WC gives the (0001) surface of Fe3Ni2 in R-3m (8.1 Å film) a magnetic moment of 2.01 μB/atom.
DFT (PBEsol) predicts that the (110) surface of HfSnS4 in Imma (7.7 Å film) has a calculated minimum direct energy gap of 0.904 eV.
DFT (PBE) gives the (010) surface of HfZrO4 in Pc (15.2 Å film) an average nearest-neighbor distance of 2.072 Å, a vertical distance between the film's topmost and bottommost nuclei of 14.45 Å and a minimum distance between any two atoms of 1.961 Å.
r2SCAN meta-GGA predicts that the (112̄0) surface plane of TaAl in P6̄m2 (t_film = 5.9 Å) (remark: doubtful: it includes the strain energy of another functional's geometry) has a surface energy of 2.17 J/m^2.
DFT (PBEsol) predicts that ThCo2Si2 in I4/mmm has a lattice parameter a of 3.991 Å and a c lattice constant of 9.571 Å. Measurements on it find a = 4.015, c = 9.76 Å (diffraction).
DFT (PBEsol) gives a slab cut parallel to the (001) plane of HfO₂ (about 8 Å thick, with vanadium in place of the outermost hafnium) a VBM depth below vacuum of 4.82 eV.
DFT (PBEsol) predicts that the (001) surface of orthorhombic PtSi in Pnma (5.9 Å film) has a vacuum work function of 4.74 eV. In experiments on PtSi (Pnma), the work function is 5.4 eV (300 K).
PBE0 predicts that Cu₄I₃Br in P4̄3m has a calculated Eg of 3.25 eV.
r2SCAN+D3(BJ) predicts that a sheet of MoTeSe in C2/m (1 layer) has a direction-averaged hole mass mh (harmonic mean) of 0.638 mₑ.
DFT (PBEsol) predicts that the (001) surface plane of FeCrSi₂ in P2₁ (t_film = 13.5 Å) has a magnetic moment of 0.29 μB/atom.
DFT-LDA gives L10 CoNi a V/N of 10.0 Å^3/atom.
LAK predicts that the (100) surface of marcasite-type RuSb2 in Pnnm (15.0 Å film) has a vacuum work function of 4.53 eV.
DFT (PBEsol) predicts that a neutral Sb vacancy (next to 1 Al and 3 In) in InGaAlSb3 in P3m1 (24-atom cell) has a mean radial displacement of the defect's first coordination shell (positive outward) of -0.340 Å and a maximum atomic displacement in the host lattice of 0.533 Å.
HSE06@PBE predicts that the (101̄0) surface plane of Ga₅AlN₆ in P31m (t_film = 4.8 Å) has a calculated minimum direct energy gap of 2.658 eV.
DFT (PBEsol) gives CdZnTe₂ in P3m1 a calculated maximum gap around the Fermi energy of 0.732 eV and a calculated energy separation between the highest filled and lowest empty states of 0.732 eV.
r2SCAN meta-GGA gives F substituting for O in a sheet of SnO (25% F) a vacuum work function of 3.03 eV.